First-principles data

Formula & Symmetry & System & Functional & Remark & Result & observed \\
\hline
triclinic Bi$_{24}$PdSb$_{7}$S$_{48}$ & P1 & (010)-oriented surface & r²SCAN+rVV10 & - & surface energy γ 0.32 J/m2 & - \\
tetragonal RbSr$_{2}$Nb$_{3}$O$_{10}$ & P4/mbm & neutral oxygen monovacancy & r²SCAN & - & total magnetic moment change ΔM upon vacancy formation 0.00 Bohr magnetons & - \\
double perovskite La$_{2}$FeCrO$_{6}$ & P2$_{1}$/c & - & r²SCAN+U & - & ΔE$_{f}$ -3.02 eV per atom & - \\
tetragonal V$_{5}$Ge$_{3}$ & I4/mcm & - & r²SCAN+rVV10 & - & net magnetic moment μ 0.00 Bohr magnetons per atom & - \\
tetragonal LiBa$_{4}$CuO$_{4}$(CO$_{3}$)$_{2}$ & I-42m & (101)-oriented surface & r²SCAN & may be polar & surface energy γ 0.73 J/m2 & - \\
BiTeSe & C2/m & - & r²SCAN & - & bulk modulus K 18 GPa & - \\
monoclinic ordered Ga$_{0.75}$Al$_{0.25}$N & Pm & neutral gallium monovacancy, Ga-rich limit & r²SCAN & - & formation enthalpy 7.46 eV & - \\
orthorhombic NaBi$_{3}$O$_{4}$Br$_{2}$ & Cmcm & - & r²SCAN & - & net magnetic moment μ 0.00 Bohr magnetons per atom & - \\
triclinic Ca$_{8}$La$_{8}$Mn$_{7}$Fe$_{8}$RhO$_{48}$ & P1 & - & r²SCAN+U & - & atomic volume 11.4 Å^3/atom & - \\
LaYO2(O2) & Cm & - & PBE0 & - & PBE0 band gap 6.27 eV & - \\
monoclinic HfZr$_{5}$C$_{6}$ & C2/m & sulfur in an interstitial position & r²SCAN & - & difference in total cell magnetic moment (with minus without one interstitial S atom) 0.00 Bohr magnetons & - \\
Mg2CoIr5B2 & P4/mbm & - & r²SCAN & - & bulk modulus K 237 GPa & - \\
monoclinic Ba$_{6}$Si$_{2}$O & P2$_{1}$/c & (010)-oriented surface & r²SCAN & - & ionisation energy 2.02 eV & - \\
orthorhombic Pd$_{4}$Cu$_{5}$ & Immm & - & r²SCAN & - & net magnetic moment μ 0.00 Bohr magnetons per atom & - \\
monoclinic As$_{2}$Se$_{3}$ (arsenic(III) selenide) & C2/m & - & r²SCAN+rVV10 & - & calculated electronic band gap 0.77 eV & As2Se3 (amorphous): optical gap 1.76 eV (298 K, Tauc gap) \\
MoSeS & Pnma & - & the RPA on parting layers (on PBEsol's orbitals, with r²SCAN+D4's spacing and relaxation) & - & E$_{exf}$ (RPA) 20.9 meV Å⁻² & - \\
orthorhombic YNi$_{4}$Si & Cmmm & (131)-oriented surface, spin polarization neglected & r²SCAN & - & workfunction 4.14 eV & - \\
tetragonal Zr$_{2}$WSi$_{2}$ & P4/mbm & - & r²SCAN & - & atomic volume 17.0 Å^3/atom & - \\
tetragonal ZrGe$_{2}$O$_{6}$ & P4$_{2}$/mnm & spin polarization neglected & r²SCAN & - & atomic volume 10.5 Å^3/atom & - \\
triclinic CaLaFeWO$_{6}$ & P1 & - & r²SCAN+U+rVV10 & - & G-modulus 57 GPa; Young modulus 152 GPa & - \\
ilmenite-type TlSbO$_{3}$ & - & - & vdW-DF-cx & - & atomic volume 17.7 Å^3/atom & TlSbO3 (P6322): volume 17.40 Å³/atom (diffraction) \\
Y5Os2O12 & C2/m & - & r²SCAN & - & bulk modulus K 174 GPa & - \\
β-YDS & C2/m & nitrogen in an interstitial position & the study of a defect (r²SCAN, against HSE06's band edges) & - & defect formation enthalpy at mid-gap E$_{F}$ under the growth conditions most favourable to the defect 4.93 eV; interstitial formation energy at mid-gap (elemental reference) 3.90 eV & - \\
inverse perovskite Ca3TlN & - & - & r²SCAN & - & atomic volume 23.8 Å^3/atom & - \\
monoclinic Sc$_{2}$Si$_{2}$O$_{7}$ (scandium pyrosilicate) & P2$_{1}$/c & - & r²SCAN & - & atomic volume 11.7 Å^3/atom & Sc2Si2O7 (C2/m): volume 11.47 Å³/atom (diffraction) \\
orthorhombic Zr$_{4}$CN & Imma & - & GGA-PBEsol & - & calculated density 6.61 g/cc; signed distance to the hull of all other phases (positive above) 37 meV per atom; density of states at the Fermi energy 0.65 per eV per atom & - \\
triclinic Fe$_{3}$Ga$_{4}$Si & P-1 & (100)-oriented surface, slab: large & RPBE & - & DFT-RPBE adsorption energy E$_{ads}$ of N 0.32 eV; DFT-RPBE adsorption energy E$_{ads}$ of O -0.26 eV; RPBE adsorption energy difference E$_{ads}$(N) − E$_{ads}$(O) 0.583 eV & - \\
YGG (YGG) & - & silicon substitutional on gallium & a hydrogen-like model (on r²SCAN's band mass) & a hydrogen-like estimate & donor level below the CBM 0.03 eV; distance of the deepest charge transition level from the closer band edge 0.03 eV & - \\
CdInPS & R3m & - & HSE06+D3 & - & calculated minimum direct band gap 1.68 eV; calculated energy gap including spin-orbit interaction 1.64 eV; calculated density 4.89 g/cc; signed distance to the hull of all other phases (positive above) 14 meV per atom & - \\
orthorhombic NaLuTi$_{2}$O$_{6}$ & Pmn2$_{1}$ & - & derived from HSE06, and from the study of self-trapping (r²SCAN, with the carrier's self-interaction removed), with any spin-orbit correction & - & calculated conduction band minimum relative to the small hole polaron level, with any spin-orbit correction to E$_{g}$ 2.53 eV & - \\
tetragonal Ba$_{3}$Ta$_{4}$NbO$_{15}$ & P4/mbm & - & r²SCAN & - & ΔE$_{f}$ -3.24 eV per atom & - \\
tetragonal ZnSO$_{4}$ (anhydrous zinc sulfate) & I-4 & - & HSE06 & - & calculated electronic band gap 6.66 eV & - \\